Task: estimate the r2SCAN+rVV10 result for a two-dimensional structure of BiGeSbTe4 (C2/m) (1L).
Answer: calculated lowest direct band-gap energy E$_{dir}$ 1.057 eV
Experimentally, bulk BiGeSbTe4 (trigonal, R-3m) has a band gap of 0.2 eV.

Q: What does GW (G0W0@r2SCAN) give for 1T-Se$_2$Sn?
A: The calculated widest DOS gap near the Fermi level E$_F$ is 1.326 eV and the calculated energy of the lowest unoccupied state relative to the highest occupied state is 1.326 eV.
As measured, it has a band gap of 1.0 eV (1T layered hexagonal (trigonal), optical absorption).

Q: What does HSE give for GeHfO$_8$Sn$_2$ (Cmmm)?
A: The calculated lowest direct band-gap energy E$_{dir}$ is 3.713 eV and the directional harmonic mean hole mass ⟨1/m$_h$*⟩⁻¹ is 1.605 m0.

Task: estimate the optPBE-vdW result for Co$_2$IrSc$_4$(10$\bar{1}$1) (R$\bar{3}$m) (11.2 Å film).
Answer: density of electronic states g(E) within roughly 0.2 eV on either side of the Fermi level 0.798 states/eV per atom

Q: What does GGA-PBEsol give for the neutral S self-interstitial ($\mathrm{S_{i}}$) in AsLaSSr (R3m) (28-atom cell)?
A: The calculated widest DOS gap near the Fermi level E$_F$ is 0.675 eV and the calculated energy of the lowest unoccupied state relative to the highest occupied state is 0.675 eV.

Task: estimate the r²SCAN result for Fe$_6$In$_2$Pb$_3$Sn (Imm2) (remark: not the ground state).
Answer: B$_0$ 72 GPa

Q: What does OFR2 give for a Hf-on-Ti substitution ($\mathrm{Hf_{Ti}}$) in NbSnTi$_2$ (P4/mmm) (1 in 16)?
A: The density of electronic states g(E) within roughly 0.4 eV on either side of the Fermi level is 0.892 states/eV per atom.

Task: estimate the PET-MAD-S 1.6 (machine-learned potential) result for a neutral H interstitial in rock-salt YP (Fm-3m) (32-atom cell, Y-rich).
Answer: E$_{form}$ 0.94 eV

Q: What does r²SCAN give for ordered Mg$_{0.2}$Zn$_{0.8}$S$_{0.6}$Te$_{0.4}$(11$\bar{2}$0) (R3m) (8.0 Å film)?
A: The ionization energy is 5.87 eV.

Task: estimate the r²SCAN result for Cs substituting for Ba in Ba2LaRuO6 (P-1) (1 in 6) (remark: not the ground state).
Answer: lattice constant a 6.064 angstrom, unit cell dimension b 6.072 angstrom, unit-cell edge length c 6.067 angstrom, doped-site bond distance d$_{avg}$, averaged over the 12 nearest neighbours 3.151 angstrom and relative change in volume per atom 0.659 %

Q: What does r2SCAN+rVV10 give for AgAl$_4$Ni$_3$(110) (P4/mmm) (10.2 Å film)?
A: The density of electronic states g(E) within roughly 0.2 eV on either side of the Fermi level is 0.375 states/eV per atom.

Q: What does HSE give for a Cl-on-S substitution ($\mathrm{Cl_{S}}$) (site 2 of 3) in ordered ZnS$_{0.375}$Se$_{0.625}$ (R3m) (1 in 9)?
A: The calculated widest DOS gap near the Fermi level E$_F$ is 1.922 eV and the calculated energy of the lowest unoccupied state relative to the highest occupied state is 0.000 eV.

Q: What does GGA-PBEsol give for Li substituting for Mg (site 2 of 3) in Ba2Mg4InGa3 (P-4m2) (1 in 16)?
A: The substitutional energy is 0.40 eV.

Task: estimate the LDA result for ordered Mg$_{0.2}$Cd$_{0.8}$Se$_{0.2}$Te$_{0.8}$(010) (Cm) (6.8 Å film).
Answer: calculated electronic band gap 1.56 eV

Q: What does HSE give for CoMoP$_2$(10$\bar{1}$0) (P6$_3$/mmc) (14.2 Å film) (remark: doubtful: it includes the strain energy of another functional's geometry)?
A: The E$_{surf}$ is 2.27 J/m².

Task: estimate the PET-OMat-S (machine-learned potential) result for SnSi2Ge3 (C2221).
Answer: formation energy 0.06 eV/atom

Task: estimate the r²SCAN result for Al$_5$Mo (C2/c).
Answer: lattice constant a 8.492 angstrom, unit cell dimension b 4.901 angstrom and unit-cell edge length c 9.184 angstrom

Task: estimate the GGA-PBEsol result for Ba2MnNiAs2N (P1).
Answer: calculated electronic band gap 0.00 eV

Task: estimate the r²SCAN result for CuGaY$_4$Zn$_2$ (R$\bar{3}$m).
Answer: cell volume per atom 22.2 Å³/atom

Task: estimate the GGA-PBEsol result for a neutral Sn monovacancy ($\mathrm{V_{Sn}}$) in SnZr$_2$ (I4/mcm) (24-atom cell, Zr-rich).
Answer: E$_{form}$ 1.54 eV

Q: What does AM05 give for a neutral As monovacancy ($\mathrm{V_{As}}$) (3-fold site) in As$_2$CsInMg (C2/m) (30-atom cell, from the pure elements) (remark: doubtful: it includes the strain energy of another functional's geometry)?
A: The E$_{form}$ is 1.62 eV.

Q: What does rVV10 give for an ultrathin sheet of Hf$_2$S$_3$Se$_3$Ta (R3) (2 layers)?
A: The density of electronic states g(E) within roughly 0.2 eV on either side of the Fermi level is 0.447 states/eV per atom.

Task: estimate the PET-OMAD-S (machine-learned potential) result for the (100) surface of Zr2AlSi2 (Immm) (3.9 Å film).
Answer: E$_{surf}$ 1.82 J/m²

Task: estimate the v2-sregTM result for ordered RuGe$_{0.5}$Sn$_{0.5}$(110) (P4/mmm) (6.5 Å film).
Answer: density of electronic states g(E) within roughly 0.2 eV on either side of the Fermi level 0.674 states/eV per atom